Simulation summary

monoclinic HfTiMoSi6 [No. 3]; r²SCAN; a-axis length 4.757 Å; b-axis lattice constant 6.561 Å; unit-cell parameter c 4.765 Å
Ag5Al7 [Pm]; r²SCAN; a-axis length 5.653 Å; b-axis lattice constant 3.984 Å; unit-cell parameter c 9.187 Å
triclinic SrCaAg [No. 2]; r²SCAN; a-axis length 4.392 Å; b-axis lattice constant 6.981 Å; unit-cell parameter c 7.782 Å; mass density 3.667 g/cm³; mean nearest-neighbour distance 3.144 Å; mean bond length at the Ag site for 8-fold coordination 3.238 Å
AlB2-type HfB2 [P6/mmm], Na substituting for Hf, 1 in 8; r²SCAN; a-axis length 3.135 Å; unit-cell parameter c 3.506 Å; average distance from the dopant site to its 12 nearest neighbors 2.535 Å; lattice volume change on a per-atom basis 0.703 %
orthorhombic ZnInNO [No. 29]; HSE; a-axis length 5.886 Å; b-axis lattice constant 6.813 Å; unit-cell parameter c 5.470 Å; mass density 6.365 g/cm³; mean nearest-neighbour distance 2.024 Å; shortest interatomic distance d_min 1.977 Å
tetragonal Co4GaSe8 [No. 119], S_Se center (4-fold site), 1 in every 16 substituted; r²SCAN; a-axis length 7.071 Å; unit-cell parameter c 10.02 Å; average distance from the dopant site to its 4 nearest neighbors 2.334 Å; lattice volume change on a per-atom basis -1.339 %
orthorhombic BaIrP [No. 64]; r²SCAN; a-axis length 10.01 Å; b-axis lattice constant 7.711 Å; unit-cell parameter c 7.708 Å; mass density 8.053 g/cm³; mean nearest-neighbour distance 2.618 Å; shortest interatomic distance d_min 2.236 Å
rhombohedral YLuO3 [No. 148]; HSE; a-axis length 5.706 Å; unit-cell parameter c 14.99 Å; mass density 7.349 g/cm³; mean nearest-neighbour distance 2.202 Å; shortest interatomic distance d_min 2.196 Å
tetragonal ScAg4 [No. 87]; r²SCAN; a-axis length 6.607 Å; unit-cell parameter c 4.064 Å; mass density 8.918 g/cm³; mean nearest-neighbour distance 2.912 Å; shortest interatomic distance d_min 2.910 Å [measured: a = 6.574, c = 4.069 Å (diffraction)]
Cu3V2O8, (001)-cut slab, ca. 12 Å thick; GGA-PBEsol; a-axis length 5.101 Å; b-axis lattice constant 5.309 Å; mean nearest-neighbour distance 1.755 Å; out-of-plane distance between the outermost atoms 10.58 Å
Na3VF6 [P21/c], Hg substituting for Na (7-fold site), 8.33% Hg; r²SCAN; a-axis length 5.584 Å; b-axis lattice constant 5.738 Å; unit-cell parameter c 9.803 Å; average distance from the dopant site to its 7 nearest neighbors 2.931 Å; lattice volume change on a per-atom basis 4.377 %
orthorhombic BH3S [No. 26], Se_S center, 1 in every 12 substituted; HSE06+D3; a-axis length 3.063 Å; b-axis lattice constant 7.650 Å; unit-cell parameter c 4.780 Å; average nearest-neighbor distance at the doped site 1.469 Å; lattice volume change on a per-atom basis 1.089 %
trigonal TaSi2 [No. 153], Lu_Ta center, 1 in every 9 substituted; r²SCAN; a-axis length 4.805 Å; unit-cell parameter c 6.615 Å; average distance from the dopant site to its 10 nearest neighbors 2.754 Å; lattice volume change on a per-atom basis 1.959 %
SrPd3Si [C2/m], Pt substituting for Pd (12-fold site), 1 in 18; r²SCAN; a-axis length 8.453 Å; b-axis lattice constant 8.479 Å; unit-cell parameter c 5.274 Å; average distance from the dopant site to its 2 nearest neighbors 2.395 Å; lattice volume change on a per-atom basis -0.093 %
LiMnBO3 [P-6]; HSE (remark: not the ground state); a-axis length 8.158 Å; unit-cell parameter c 3.154 Å [measured: a = 8.172, c = 3.147 Å (diffraction)]
monoclinic Nb2PtSi2 [No. 12], Co_Pt center, 1 in every 6 substituted; r²SCAN; a-axis length 10.06 Å; b-axis lattice constant 3.742 Å; unit-cell parameter c 9.280 Å; average distance from the dopant site to its 4 nearest neighbors 2.261 Å; lattice volume change on a per-atom basis -1.466 %
stannite Cu2ZnSnS4, Bi_Cu center, 1 in every 10 substituted; r²SCAN; a-axis length 5.495 Å; unit-cell parameter c 11.00 Å; average distance from the dopant site to its 4 nearest neighbors 2.700 Å; lattice volume change on a per-atom basis 4.792 %
tetragonal MgRh5Zn4 [No. 123], Al_Zn center (site 2 of 2), 1 in every 16 substituted; r²SCAN; a-axis length 3.005 Å; unit-cell parameter c 15.03 Å; average distance from the dopant site to its 8 nearest neighbors 2.572 Å; lattice volume change on a per-atom basis -0.076 %
tetragonal ZrMnPt2 [No. 139]; r²SCAN; a-axis length 4.107 Å; unit-cell parameter c 7.804 Å
hexagonal SrRh6Ge3Si [No. 187]; r²SCAN; a-axis length 7.157 Å; unit-cell parameter c 3.827 Å
ErS [Fm-3m]; GGA-PBEsol (remark: not the ground state); a-axis length 5.465 Å [measured: a = 5.424 Å]
CsCl-type RuSi [Pm-3m], Mn substituting for Si, 1 in 16; r²SCAN; a-axis length 2.918 Å; average distance from the dopant site to its 8 nearest neighbors 2.582 Å; lattice volume change on a per-atom basis 0.432 %
triclinic In2Ga5P6As [No. 1]; r²SCAN; a-axis length 3.956 Å; b-axis lattice constant 8.889 Å; unit-cell parameter c 9.726 Å
La8Ge5Te [I-4]; r²SCAN; a-axis length 9.452 Å; unit-cell parameter c 9.373 Å